Calculated properties

[HSE06@PBE] InGaN2 (space group Cm, No. 8): theoretical Eg (direct) = 1.317 eV; vs experiment: In0.5Ga0.5N (alloy, wurtzite, P63mc): band gap = 1.75 eV (film, 295 K, optical absorption)
[DFT (PBEsol)] Ta2Se3S, sheet: vacuum work function = 4.75 eV
[PBEsol0] Ge2Bi2Te5 (space group R3m, No. 160) (remark: doubtful: the step to a band edge, which was taken from another method's bands, may not hold here): theoretical Eg (direct) = 0.838 eV
[DFT-LDA] InGaPAs (space group Pmm2, No. 25): formation energy per atom = -0.26 eV/atom
[DFT (PBEsol)] Zn2SeTe (space group R3m, No. 160) (remark: doubtful: it includes the strain energy of another functional's geometry): formation energy per atom = -0.50 eV/atom
[r2SCAN meta-GGA] CdZn2Se3 (space group P3m1, No. 156), +1.5% uniaxial strain along [11-20], other dimensions held: conduction-band effective mass = 0.11 mₑ
[r2SCAN+D3(BJ)] BiSbTe3 (space group R3m, No. 160): bulk elastic modulus = 31 GPa
[r2SCAN meta-GGA] CoAl3 (space group Pm-3m, No. 221), +3% uniaxial strain along [111], other dimensions held: lowest optical-branch frequency at the BZ center (negative for an imaginary mode) = 114.8 cm^-1